DFT results

formula, symmetry, case, theory, remark, result, experiment
Hf₆Zn₄CdSi, "Cmmm, No. 65", -, vdW-DF-cx, -, calculated electronic band gap 0.00 eV, -
TiVO₄, "I4₁md, No. 109", +1% [100] uniaxial strain, AM05, -, magnetization M 0.17 μ_B/atom, -
In4Al2P3As3, P3m1, -, GFN1-xTB (tight binding), without LO-TO splitting, highest optical phonon frequency at Γ 405 cm⁻¹, -
Fe₇Sn, "I4/mmm, No. 139", -, PBEsol, -, formation energy 0.03 eV atom⁻¹, -
LiMgIr₄Sn₄, "Pmm2, No. 25", +0.75% equibiaxial strain in (001), r2SCAN, -, calculated electronic band gap 0.00 eV, -
ordered NbAs₀.₅P₀.₅, "Cm, No. 8", -, PBEsol, -, cell volume per atom 16.3 Å^3/atom, -
ZrWS₃Se, "Pm, No. 6", -, TPSS, -, density of states within about 0.2 eV of the Fermi energy 0.552 states/eV per atom, -
BaCa₄Bi₂O₂, "Pmm2, No. 25", -, PBEsol, -, bulk elastic modulus 50 GPa, -
CuAl2-type iron digermanide, -, -, r²SCAN-L, -, magnetization M 0.44 μ_B/atom, -
OsRhPtNi, "Pmmm, No. 47", keeping the FeRhPtNi lattice, LDA, -, density of states within about 0.2 eV of the Fermi energy 1.425 states/eV per atom; Fermi-surface average of vF 3.100 10⁵ m/s; maximum local spin moment 0.000 μB, -
α-Sr2VO4, I4/mmm, -1.5% biaxial strain in the (001) plane, HSE06, -, magnetization M 0.14 μ_B/atom, -
Cs2ScBr5, P4/mmm, on the lattice of Cs2ScCl5, HSE06, -, calculated electronic band gap 3.99 eV, -
CoNi3Ge2, P4mm, +0.8% biaxial strain in the (001) plane, PBEsol, -, "density of states within about 0.2 eV of the Fermi energy 0.690 states/eV per atom; elastic strain energy 1.201 meV atom⁻¹; average in-plane normal stress (+ tensile, − compressive) 2.009 GPa", -
CaSiF₆ (calcium hexafluorosilicate), "R3̄, No. 148", +2% [0001] uniaxial strain, mTASK, -, strong-absorption onset (α = 10 μm⁻¹) 11.90 eV; power reflection coefficient at 589 nm 1.216 %; refractive index n (λ = 589 nm) 1.248; extinction coefficient at 589 nm 0.000; refractive index n (λ = 193 nm) 1.271; extinction coefficient at 193 nm 0.000, -
BaSn₂O₅, "C2/m, No. 12", -, PBEsol, -, cell volume per atom 14.8 Å^3/atom, -
MnN₂Se₂, "P3̄m1, No. 164", -, TASK, -, density of states within about 0.2 eV of the Fermi energy 0.147 states/eV per atom; spin polarization ratio near the Fermi energy 98.87 %; maximum local spin moment 3.689 μB, -
Ti3CrTe6, R-3, -, HSE06, doubtful, magnetization M 0.21 μ_B/atom, -
In4S4TeSe, Cm, -, r²SCAN+D3(BJ), -, formation energy -0.67 eV atom⁻¹, -
AgInSe₂ (silver indium selenide), "P4₂/m, No. 84", -0.5% [100] uniaxial strain, DD-r²SCANH, -, calculated electronic band gap 3.96 eV, "unstrained AgInSe2 (chalcopyrite, I-42d): band gap = 1.24 eV (direct)"
V₃Ge, "Cmcm, No. 63", -, r2SCAN, -, Debye temperature ΘD from the average sound velocity 470.3 K, "V3Ge (Pm-3n): Debye temperature = 487 K (single crystal, from elastic constants, ultrasonic pulse)"
SrLuF₅, "Immm, No. 71", -, HSE06, -, calculated density 4.350 g/cc; avg. NN distance rNN 2.167 Å; unit cell dimension a 4.257 Å; unit-cell parameter b 7.173 Å; c-axis lattice parameter 8.940 Å; mean bond length between the Lu site and its 6 nearest neighbours 2.137 Å, -
Sc2GeO5, C2/c, "+2% uniaxial strain along [010], other dimensions held", r2SCAN, -, frequency of the lowest Γ-point optical mode (negative values denote imaginary frequencies) 100.2 cm⁻¹; average electronic part of the relative permittivity 3.675; zero-frequency electronic refractive index (directional average) 1.917, -
tetragonal CsAuBr3 perovskite, I4/mmm, -1.6% biaxial strain in the (001) plane, r2SCAN, -, unit cell dimension a 7.671 Å; c-axis lattice parameter 11.53 Å; calculated density 5.575 g/cc; avg. NN distance rNN 2.753 Å; smallest first-neighbour distance of gold 2.457 Å; d_max from Au to its first coordination shell 2.487 Å, "unstrained CsAuBr3 (tetragonal distorted perovskite, I4/mmm): a = 7.787 Å (single crystal, 298 K, single-crystal X-ray diffraction)"
Ir3Fe, Cmcm, +2% biaxial strain in the (001) plane, PBEsol, -, d_max from Ir to its first coordination shell 2.807 Å; (001) out-of-plane strain -1.472 %, -
Au₂CdGeS₃Te, "Cm, No. 8", -, HSE06, -, calculated Eg^dir 1.021 eV, -
TiPt2S3Se3, R3, -, HSE06, -, calculated electronic band gap 1.51 eV, -
MoPdTe₄, "P2₁/c, No. 14", -, r2SCAN, -, bulk elastic modulus 87 GPa, -
C₄I₄S₃, "P1̄, No. 2", -, HSE06+D3(BJ), -, calculated Eg^dir 1.674 eV, -
CdSc2Zr, P4/mmm, -, PBEsol, -, formation energy -0.19 eV atom⁻¹, -
Fe3In, Fm-3m, -, PBEsol, -, magnetization M 1.68 μ_B/atom, -
CsAg₃F₆, "Cmmm, No. 65", -, PBEsol, -, cell volume per atom 17.2 Å^3/atom, -
C₆H₃F₃, "C2/c, No. 15", -, HSE06+D3(BJ), -, me* 3.73 m0, -